Within PBEsol, Ni3Zn (space group Pm-3m, no. 221) is found to have an atomic volume of 11 Å^3/atom.

Zn3WN4 (space group I-42m) (-1% biaxial strain in the (100) plane) was studied in r²SCAN, where its atomic volume equals 12 Å^3/atom.

Cd2GeO4 (space group C2/m) was studied in AM05, where its atomic volume equals 12 Å^3/atom. In experiments on Cd2GeO4 (Pnma), the volume is 13.54 Å³/atom (diffraction).

GaCl3 (space group P-1, no. 2) (at 3 GPa) was studied in SevenNet-0+D3(BJ) (machine-learned potential), where its atomic volume equals 23 Å^3/atom. Measurements on GaCl3 (C2/m) at ambient pressure find a volume of 29.31 Å³/atom (diffraction).

V3MoSi2 (space group Cmmm) was studied in PET-OMAD-S (machine-learned potential), where its atomic volume equals 13 Å^3/atom.

ZrTi2Nb6 (space group Fmmm, no. 69) was studied in r²SCAN, where its atomic volume equals 18 Å^3/atom.

Ti4MoAl (space group P4/mmm, no. 123) was studied in PBEsol, where its atomic volume equals 16 Å^3/atom.

Cu2NiPt (space group P4/mmm, no. 123) was studied in EAM (force field), where its atomic volume equals 12 Å^3/atom.

Within HSE06, Ru2As3Bi (space group Pm, no. 6) is found to have an atomic volume of 18 Å^3/atom.

Ca3CoO6 (space group C2/m, no. 12) was studied in r²SCAN, where its atomic volume equals 12 Å^3/atom.

Zr2Te (space group P63/mmc, no. 194) was studied in PET-OMat-S (machine-learned potential), where its atomic volume equals 24 Å^3/atom.

MgGeS2 (space group P63mc, no. 186) was studied in rVV10, where its atomic volume equals 23 Å^3/atom.

Ni3In (space group P63/mmc) (-0.8% uniaxial strain along [1-100]) was studied in r2SCAN+rVV10, where its atomic volume equals 12 Å^3/atom.

Within vdW-DF-cx, PbIrF6 (space group R-3, no. 148) is found to have an atomic volume of 15 Å^3/atom.

Within HSE06, NiAuSn4 (space group P4/mmm, no. 123) is found to have an atomic volume of 23 Å^3/atom.

Within PET-MAD-S 1.6+D3(BJ) (machine-learned potential), A-type La2O3 is found to have an atomic volume of 16 Å^3/atom. Experimentally, La2O3 (Ia-3) has a volume of 18.62 Å³/atom (diffraction).

Ta2NbB4 (space group Immm) was studied in LDA, where its atomic volume equals 10 Å^3/atom.

Within HSE06, VGeBi (space group I4mm) is found to have an atomic volume of 19 Å^3/atom.

Within PET-OMat-S (machine-learned potential), PbMgSnHgTe4 (space group P2/m, no. 10) is found to have an atomic volume of 31 Å^3/atom.

Within PET-OMAD-S (machine-learned potential), GaB3N3As (space group R3m, no. 160) is found to have an atomic volume of 9 Å^3/atom.

Within MACE-MPA-0 (machine-learned potential), Ta2HfMoP4 (space group Pmm2, no. 25) is found to have an atomic volume of 15 Å^3/atom.

GaAl2As3 (space group Immm, no. 71) was studied in PET-OMAD-S (machine-learned potential), where its atomic volume equals 18 Å^3/atom.

Nb2Pt (space group I4/mcm) (-0.8% biaxial strain in the (001) plane) was studied in PBEsol, where its atomic volume equals 17 Å^3/atom.

Within MEAM (force field), hcp Pb (space group P63/mmc) (started as hcp) is found to have an atomic volume of 30 Å^3/atom. In the lab, Pb (P63/mmc) shows a volume of 29.31 Å³/atom (diffraction).